Na5TbMo4O16 (I41/a): calculated and measured properties

Volume
- calculated, r²SCAN: 14.16 Å³/atom
- measured: 14.33 Å³/atom (diffraction)